Crystal  Space group  System  measured  Method  Remark  Result
BC4CuN4  P-43m  -  -  MACE-MPA-0 (machine-learned potential)  -  volume 15.4 A^3/atom
Al2Co2Ti  I4/mmm  at 2 GPa  -  optB86b-vdW  -  magnetic moment 0.50 Bohr magnetons per atom
NaRa2O6Cl  Fm-3m  -  -  HSE06  -  lowest q = 0 optical phonon frequency ν_opt (minus sign if imaginary) 96.46 1/cm
In4AlP5  Imm2  -  -  HSE06  doubtful: it includes the strain energy of another functional's geometry  heat of formation -0.41 eV per atom
ordered Cd0.5Zn0.5GeAs2  I-4  -  -  PET-OMat-S (machine-learned potential)  without LO-TO splitting  highest-frequency Γ mode without LO–TO splitting 251 1/cm
ordered KNa0.5Li0.5Te0.25Se0.75  Fmm2  -  -  optB88-vdW  -  heat of formation -1.21 eV per atom
CaZn2Si2  P63/mmc  -  -  HSE06  -  theoretical band gap 0.00 eV
MoO4Zn  P21/c  -  -  PBEsol  doubtful: the cell may not be fully relaxed  mean clamped-ion dielectric constant 2.423
O2Sr  Cmcm  +2% equibiaxial strain in (001), other strain components zero  unstrained O2Sr (I4/mmm): highest zone-centre phonon 865 cm⁻¹ (powder, Raman)  PBEsol  without LO-TO splitting  highest-frequency Γ mode without LO–TO splitting 880 1/cm
Ba3CaTe4  P4/mmm  -  -  PET-OMAD-S+D3(BJ) (machine-learned potential)  -  stiffness matrix element C44 10.09 GPa; Voigt-Reuss-Hill Poisson ratio ν_VRH 0.280; vL (polycrystal) 3.426 km s⁻¹; transverse sound velocity vt of the polycrystalline aggregate 1.893 km s⁻¹; elastic-constant Debye temperature TD 187.2 K
CsBeBrCl2  Cc  -  -  EV93  doubtful  harmonic average of the effective mass of holes over crystal directions 2.975 m0
PdSb3Ti2  P-4m2  -  -  HSE06  -  electronic DOS in a window of about ±0.2 eV centered on the Fermi energy 0.461 states/eV per atom